Computed values

crystal & space group & experiment & theory & result \\
\hline
TaNbW2C2 & P3m1 & - & DFT (r2SCAN) & volumetric mass density 14.01 g/cm³; mean nearest-neighbour distance 2.144 angstrom; lattice parameter a 3.090 angstrom; c 9.540 angstrom; W-site bond length averaged over the 3 nearest neighbours 2.127 angstrom \\
Sc$_6$InAgZn$_4$ & I4/mmm & - & DFT (r2SCAN) & volumetric mass density 5.382 g/cm³; mean nearest-neighbour distance 2.904 angstrom; lattice parameter a 4.765 angstrom; c 20.49 angstrom; avg. 1NN shell distance (Sc site) 3.091 angstrom \\
Na$_2$Au$_2$Ba$_2$Te$_3$Se & P1 & - & DFT (r2SCAN) & volumetric mass density 5.659 g/cm³; mean nearest-neighbour distance 2.793 angstrom; lattice parameter a 5.242 angstrom; b-axis length 7.809 angstrom; c 8.748 angstrom; average Se nearest-neighbor distance 2.437 angstrom \\
Ca$_2$Pd$_3$Ge & R$\bar{3}$m & a = 5.619, c = 12.167 Å (single crystal, single-crystal X-ray diffraction) & DFT (r2SCAN) & volumetric mass density 6.993 g/cm³; mean nearest-neighbour distance 2.744 angstrom; lattice parameter a 5.615 angstrom; c 12.32 angstrom; Ge-site bond length averaged over the 6 nearest neighbours 2.616 angstrom \\
Cd$_3$In$_2$O$_6$ & R3m & - & hybrid DFT (HSE06) & volumetric mass density 6.703 g/cm³; mean nearest-neighbour distance 2.161 angstrom; lattice parameter a 3.549 angstrom; c 45.18 angstrom; Cd-site bond length averaged over the 4 nearest neighbours 2.183 angstrom \\
In$_2$Au$_2$Ag & P$\bar{3}$m1 & - & DFT (r2SCAN) & volumetric mass density 11.45 g/cm³; mean nearest-neighbour distance 2.781 angstrom; lattice parameter a 4.667 angstrom; c 5.623 angstrom; Ag-site bond length averaged over the 6 nearest neighbours 2.887 angstrom \\
ZrV$_2$C & P6$_3$/mmc & - & DFT (r2SCAN) & volumetric mass density 6.187 g/cm³; mean nearest-neighbour distance 2.259 angstrom; lattice parameter a 2.949 angstrom; c 14.62 angstrom; V-site bond length averaged over the 3 nearest neighbours 2.029 angstrom \\
Ba$_3$Fe$_2$PbSe$_9$ & P$\bar{3}$m1 & - & DFT (PBEsol) & volumetric mass density 5.939 g/cm³; mean nearest-neighbour distance 2.628 angstrom; lattice parameter a 6.706 angstrom; c 10.35 angstrom; avg. 1NN shell distance (Se site) 2.437 angstrom \\